Computed values

Calculations on Sc3SbSe2 (0 1 0) [C2/c] (17.6 Å thick) with DFT-r2SCAN yield a N(E) within ~0.2 eV of EF of 0.573 states/eV per atom.
Calculations on a neutral Ag vacancy (site 7 of 7) in Ag14GaSn [Amm2] (32-atom cell, from the pure elements) with PET-OMat-S (machine-learned potential) yield a formation energy E_f of 0.63 eV.
Calculations on Zn substituting for Cu in CuSiO3 [Pmma] (1 in 8) with DFT-HSE06 (remark: not the ground state) yield a computed widest gap in the density of states around EF of 3.825 eV, a computed E_gap (HOMO-LUMO) of 3.825 eV, a net μ_spin per cell of 7 μB and a largest local magnetic moment (spin contribution) of 0.779 μB. Measurements on undoped CuSiO3 (dehydrated dioptase, R-3) find a band gap of 3.52 eV (powder, 300 K, UV-VIS reflectance).
Calculations on In3Al2N4As [R3m] with r2SCAN+SOC yield a computed band gap of 0.00 eV.
Calculations on Ti3Au3Zn3AlGa2 [P-1] with BEEF-vdW yield an average volume per atom of 16.3 Å³ per atom.
Calculations on a neutral Ti monovacancy (next to 6 Ga, 2 Ti and 4 Zn) in Ti5Zn2Ga5 [C2/m] (36-atom host supercell) with DFT-r2SCAN yield a mean outward displacement of first-shell atoms from the defect site of -0.059 angstrom and a maximum change in position of a host atom of 0.167 angstrom.
With HSE12s, we obtain for BeZn4S3Te2 (11-20) [R3m] (3.9 Å thick) a computed min. direct gap of 3.794 eV.
With DFT-PBEsol, we obtain for a film, in (10-10) orientation, of Ca2MgRh3 (around 10 Å in thickness, indices relative to the ordered structure's axes) a lattice parameter a of 5.468 angstrom, a unit cell dimension b of 8.412 angstrom, an avg. NN distance rNN of 2.714 angstrom and a thickness between the outermost atoms of 8.040 angstrom.
Calculations on MnPt2Zn8 (0 0 1) [Immm] (10.5 Å thick) with r2SCAN+rVV10 (remark: not the ground state) yield a net magnetic moment μ of 0.30 μ_B/atom.
With PET-OMat-S (machine-learned potential), we obtain for a neutral Se vacancy (next to 2 Mo and 1 Sn) in SnMoSe4 [Cm] (36-atom cell, from the pure elements) (remark: doubtful: it includes the strain energy of another functional's geometry) a formation energy E_f of 1.47 eV.
Calculations on NbRhAl2 (1 1 0) [P4/mmm] (6.2 Å thick) with r2SCAN+D3(BJ)-ATM yield a work function of 4.43 eV.
With MS-PBEl, we obtain for a neutral Al-on-As antisite in ordered Ga0.5Al0.5P0.75As0.25 [Cmm2] (32-atom host supercell, chemical potentials taken from the elemental phases) (remark: doubtful: it includes the strain energy of another functional's geometry) a formation energy E_f of 3.74 eV.
With BEEF-vdW, we obtain for IrNi4Zn5 (1 1 0) [P4/mmm] (6.2 Å thick) (remark: doubtful) a N(E) within ~0.2 eV of EF of 0.628 states/eV per atom.
With DFT-r2SCAN, we obtain for a neutral Ga-on-Sb antisite (site 2 of 3) in In3Ga3PSb5 [Pmm2] (24-atom cell, from the pure elements) a formation energy E_f of 1.40 eV.
Calculations on Co incorporated on the Rh sublattice in V3RhAu [I4mm] (1 out of 5) with DFT-HSE06 yield an energy of substitution of 1.70 eV.
With MACE-MPA-0 (machine-learned potential), we obtain for a neutral Be monovacancy in SrBeAsH [P4/nmm] (32-atom host supercell, chemical potentials taken from the elemental phases) a formation energy E_f of 0.87 eV.
With DFT-PBEsol, we obtain for Y2SSeH2 (11-20) [P-3m1] (9.4 Å thick) an ionization potential of 4.76 eV.
Calculations on Ta2VC2Si [I4mm] with DFT-r2SCAN yield a N(E) within ~0.4 eV of EF of 0.382 states/eV per atom.
Calculations on Pb incorporated on the Ga sublattice (site 4 of 4) in Ga4BNP4 [R3m] (1 out of 12) with DFT-r2SCAN (remark: doubtful: the moment doesn't fit the electron count, so bands are partly filled on this k-mesh) yield a net μ_spin per cell of 0.826 μB and a largest local magnetic moment (spin contribution) of 0.164 μB.
With RS-DDH, we obtain for ZnBF5 [C2/c] a computed widest gap in the density of states around EF of 11.56 eV and a computed E_gap (HOMO-LUMO) of 11.56 eV.
Calculations on Nb13Rh3 [Amm2] with N12 yield a N(E) within ~0.4 eV of EF of 0.880 states/eV per atom.
Calculations on Sc8PdCu2 (1 1 0) [C2/m] (8.9 Å thick) with DFT-PBEsol yield a work function of 3.15 eV.
With HISS, we obtain for Y3NpSb4 [Pm-3m] a N(E) within ~0.4 eV of EF of 0.397 states/eV per atom, a spin polarization near the Fermi level of 63.10 % and a largest local magnetic moment (spin contribution) of 3.362 μB.
With DFT-PBEsol, we obtain for BaHfAs2 (11-20) [P63/mmc] (6.0 Å thick) a computed band gap of 0.00 eV.